First-principles data

- BiMnSe$_{3}$ in No. 12, at the lattice parameters of BiMnS$_{3}$: r2SCAN+rVV10 maximum atom-resolved spin moment 3.044 μ_B
- Na$_{2}$LiVO$_{3}$ in No. 58: PBE+U maximum atom-resolved spin moment 1.750 μ_B
- MnGe$_{4}$Se$_{2}$Te$_{3}$ in No. 107: DFT (LDA) maximum atom-resolved spin moment 4.557 μ_B
- CdMnSeTe in No. 160: revTPSS (remark: not the ground state) maximum atom-resolved spin moment 4.315 μ_B
- MgFeF$_{4}$ in No. 65, under uniaxial strain of -1.5% in the [001] direction: DFT-PBEsol maximum atom-resolved spin moment 3.577 μ_B, total energy per atom referenced to zero strain 0.934 meV/atom, axial stress under uniaxial loading (tensile positive) -1.382 GPa
- Mo2 Re1 S8 Ti1 in P3m1, #156, (0001) biaxial strain, ε = +3%: RPBE maximum atom-resolved spin moment 0.041 μ_B
- CdCoO$_{2}$ in No. 115: DFT-PBE maximum atom-resolved spin moment 2.219 μ_B
- Mn$_{2}$HfTiO$_{6}$ in No. 146: DFT-PBE maximum atom-resolved spin moment 3.746 μ_B
- LiMnF3 in R-3, -1.5% biaxial strain in the (11-20) plane, other dimensions held: DFT-r2SCAN maximum atom-resolved spin moment 4.590 μ_B, total energy per atom referenced to zero strain 3.243 meV/atom, avg. in-plane stress (+ = tension) -2.541 GPa
- Ag$_{2}$CoSb in No. 225, at the lattice parameters of Ag$_{2}$CoAl: r2SCAN+rVV10 (remark: doubtful) maximum atom-resolved spin moment 1.616 μ_B
- VCl$_{3}$ (vanadium(III) chloride), sheet: DFT-PBE (remark: not the ground state) maximum atom-resolved spin moment 1.677 μ_B
- AgCrSSe in No. 160: DFT-PBEsol maximum atom-resolved spin moment 2.821 μ_B
- MnCd4S5 in P3m1: DFT-r2SCAN maximum atom-resolved spin moment 4.451 μ_B
- BiFeTa$_{2}$O$_{8}$ in No. 8, under uniaxial strain of +1% in the [010] direction: DFT-PBEsol maximum atom-resolved spin moment 3.974 μ_B, total energy per atom referenced to zero strain 1.049 meV/atom, axial stress under uniaxial loading (tensile positive) 2.854 GPa
- SrRuO$_{3}$ (SRO) in No. 140: DFT-PBE (remark: doubtful) maximum atom-resolved spin moment 1.315 μ_B [measured: SrRuO3 (Pnma): ordered moment 1.4 μB (for Ru, at a low temperature, by neutron diffraction, on a powder)]
- CaNiF5 in C2/c: DFT-r2SCAN maximum atom-resolved spin moment 2.200 μ_B
- spinel ZnNi$_{2}$O$_{4}$: DFT-HSE06 maximum atom-resolved spin moment 1.155 μ_B
- Bi2TiFeO6 in Amm2: RPBE maximum atom-resolved spin moment 3.174 μ_B
- NaMnO$_{2}$ (sodium manganese dioxide) in No. 2, -3% isotropic strain within the (001) plane: B3LYP maximum atom-resolved spin moment 3.622 μ_B [measured: unstrained NaMnO2 (P-1): ordered moment 2.92 μB (for Mn, neutron powder diffraction)]
- Ba$_{4}$TiV$_{2}$O$_{10}$ in No. 139: DFT-r2SCAN maximum atom-resolved spin moment 0.990 μ_B
- MnIn2O4 in Fd-3m, +0.75% biaxial strain in the (001) plane: DFT-PBE maximum atom-resolved spin moment 4.001 μ_B, total energy per atom referenced to zero strain 0.778 meV/atom, avg. in-plane stress (+ = tension) 1.243 GPa
- KCrP$_{2}$O$_{7}$ in No. 5: DFT-PBEsol maximum atom-resolved spin moment 2.803 μ_B
- rhombohedral iron(III) fluoride: rSCAN maximum atom-resolved spin moment 4.046 μ_B [measured: ordered moment 4.45 μB (rhombohedral, for Fe, neutron diffraction)]
- HfTi$_{2}$VO$_{8}$ in No. 47: PBE+U maximum atom-resolved spin moment 1.062 μ_B
- Mg$_{3}$Co$_{5}$O$_{8}$ in No. 156: DFT-PBEsol (remark: not the ground state) maximum atom-resolved spin moment 2.514 μ_B
- Sc2MnSe4 in Fd-3m: DFT-PBEsol maximum atom-resolved spin moment 4.050 μ_B [measured: ordered moment 3.57 μB (for Mn, 1.25 K, neutron powder diffraction)]
- RbFe11O17 in R3m: PBE+U maximum atom-resolved spin moment 4.290 μ_B
- Rb$_{6}$FeNiO$_{5}$ in No. 8: PBE+U maximum atom-resolved spin moment 3.650 μ_B
- Zn$_{2}$NiO$_{3}$ in No. 164, at the lattice parameters of Mn$_{2}$NiO$_{3}$: DFT-r2SCAN maximum atom-resolved spin moment 1.645 μ_B
- TaRuO$_{4}$ in No. 14: DFT (LDA) maximum atom-resolved spin moment 0.000 μ_B
- tetragonal bismuth ferrite, +1.6% isotropic strain within the (001) plane: vdW-DF maximum atom-resolved spin moment 3.721 μ_B [measured: unstrained BiFeO3 (perovskite, R3c): ordered moment 3.7 μB (for Fe, neutron diffraction)]
- Ba4WMn3O12 in Im-3m: PBE+U maximum atom-resolved spin moment 3.830 μ_B